| crystal | symmetry | case | measured | theory | remark | result |
|---|---|---|---|---|---|---|
| Ga$_{2}$ZnCuBa$_{2}$ | P-6m2 | - | - | r2SCAN meta-GGA | - | electrical resistivity at 300 K 65.6 μΩ·cm |
| L12 Rh$_{3}$Sc | - | - | - | PET-OMat-S (machine-learned potential) | - | lowest optical phonon frequency at Γ (imaginary shown as negative) 146.2 cm-1 |
| TlLiS$_{2}$ | P-4m2 | - | - | PET-MAD-S 1.6+D3(BJ) (machine-learned potential) | - | V/N 23.1 Å^3/atom |
| Sn$_{2}$Cu$_{2}$Eu | C2/m | - | - | HSE06 hybrid DFT | - | DOS near E$_{F}$ (about ±0.2 eV) 0.323 states/eV per atom; spin polarisation of the electronic states near the Fermi level -3.21 %; largest local spin magnetic moment μ$_{spin}$ 6.969 μB |
| calcium dioxide (CaO$_{2}$) | Immm | - | - | HISS | without LO-TO splitting | top zone-centre optical mode 1024 cm-1 |
| AlB$_{2}$N$_{3}$ | P6$_{3}$mc | biaxially strained by -1% in the (0001) plane | - | DD-RSH-CAM | - | calculated minimum direct band gap 7.358 eV |
| CrTi$_{3}$N$_{4}$ | Pm-3m | - | - | AM05 | doubtful: it includes the strain energy of another functional's geometry | formation energy -1.74 eV/atom |
| ScInAl2N4 | P-4m2 | -2.4% biaxial strain in the (100) plane | - | r2SCAN meta-GGA | - | lattice parameter c 9.136 Å; mass density 4.587 g cm⁻³; average nearest-neighbor distance ⟨d$_{NN}$⟩ 1.948 Å; shortest N nearest-neighbour distance 1.884 Å; distance from N to its farthest first-shell neighbor 2.124 Å; relative change in the (100) interplanar spacing 1.752 % |
| Al2O3 | C2/m | - | Al2O3 (corundum (alpha), R-3c): optical gap = 8.8 eV (300 K, optical spectroscopy) | evGW@r2SCAN | - | calculated minimum direct band gap 8.187 eV |
| ZnNi$_{2}$Sc$_{3}$ | P4/mmm | - | - | DFT (PBEsol) | - | lowest optical phonon frequency at Γ (imaginary shown as negative) 94.27 cm-1 |
| Ru$_{2}$ZrLu | Fm-3m | - | - | rSCAN | - | DOS near E$_{F}$ (about ±0.4 eV) 0.432 states/eV per atom |
| Al$_{6}$ScInN$_{8}$ | P3m1 | - | - | DFT (PBEsol) | - | K$_{0}$ 180 GPa |
| CdI2-type vanadium(II) iodide | P-3m1 | uniaxial strain ε = +3% along [1-100] | - | DD-RSH-CAM | - | calculated band-gap energy 4.89 eV |
| GaV | Cmcm | (001) in-plane biaxial strain of +1.5%, no out-of-plane cell relaxation | unstrained GaV (phase not stated): band gap = 0 eV (a metal, no gap) | DFT (PBEsol) | - | calculated band-gap energy 0.00 eV |
| elemental nitrogen (N) | P6$_{3}$/mmc | at p = 1.5 GPa | N2 (Pa-3) at ambient pressure: highest zone-centre phonon = 2328 cm⁻¹ (Raman) | r2SCAN+D3(BJ) | without LO-TO splitting | top zone-centre optical mode 2422 cm-1 |
| Al$_{3}$As$_{2}$Sb | I-4m2 | - | - | DFT (PBEsol) | - | elastic tensor component C$_{13}$ 49.14 GPa; elastic tensor component C$_{33}$ 95.33 GPa; elastic tensor component C$_{44}$ 44.62 GPa; ν$_{VRH}$ 0.272; empirically predicted hardness H$_{V}$ 5.272 GPa; polycrystalline longitudinal sound velocity 5.339 km s⁻¹ |
| Ni$_{4}$ZrMg | F-43m | - | - | vdW-DF-C09 | - | formation energy -0.41 eV/atom |
| ordered InP$_{0.5}$As$_{0.5}$ | R3m | biaxially strained by +3% in the (0001) plane | - | PET-OMat-S (machine-learned potential) | without LO-TO splitting | top zone-centre optical mode 293 cm-1 |
| Cs$_{2}$POF$_{5}$ | I4mm | - | - | DFT (PBEsol) | - | effective mass of electrons 0.54 m_0 |
| TaVAu6 | Cmmm | - | - | AM05 | - | calculated band-gap energy 0.00 eV |
| ε-dititanium nitride | - | uniaxial strain ε = +0.75% along [110] | - | PET-OMat-S (machine-learned potential) | - | lowest optical phonon frequency at Γ (imaginary shown as negative) -238.4 cm-1 |
| LiCsTe | P-6m2 | - | - | DFT (PBEsol) | - | mean long-wavelength refractive index 2.119 |
| Mg$_{2}$SiTe$_{2}$Se$_{2}$ | Fmm2 | - | - | SevenNet-0 (machine-learned potential) | doubtful: it relaxed to a cell whose proportions differ from the given one's by over 8% | polycrystalline transverse sound velocity 1.636 km s⁻¹; elastic-constant Debye temperature T$_{D}$ 175.4 K |
| GaB$_{3}$P$_{4}$ | Cm | - | - | PET-OMAD-S (machine-learned potential) | - | V/N 13.5 Å^3/atom |
| IrAlLi$_{2}$O$_{4}$ | P2/m | biaxially strained by +1% in the (100) plane | - | DSH | - | calculated band-gap energy 4.93 eV |
| CoGeN2 | P63/mmc | - | - | SCAN | - | DOS near E$_{F}$ (about ±0.2 eV) 0.635 states/eV per atom |
| Ba$_{2}$SeH$_{2}$ | I4/mmm | biaxially strained by -0.5% in the (100) plane | - | r2SCAN meta-GGA | without LO-TO splitting | top zone-centre optical mode 863 cm-1 |
| Bi$_{2}$SnZn | I-42d | +1.5% strain along [001], no Poisson relaxation | - | HSE06 hybrid DFT | - | calculated band-gap energy 0.00 eV |
| Ca3Mg | P-6m2 | - | - | r2SCAN meta-GGA | - | unit-cell edge length a 3.844 Å; lattice parameter c 11.99 Å; mass density 1.564 g cm⁻³; average nearest-neighbor distance ⟨d$_{NN}$⟩ 3.601 Å |
| GaAlS3 | Cc | - | - | r2SCAN+D3(BJ) | doubtful: it includes the strain energy of another functional's geometry | formation energy -1.10 eV/atom |
| Ba$_{4}$AsSe$_{2}$I | P2/m | - | - | GLLB-SC | - | harmonic mean of the directional hole effective masses 0.620 m_0 |
| AuSrBaAs | F-43m | - | - | DD-r2SCANH | - | calculated band-gap energy 0.94 eV |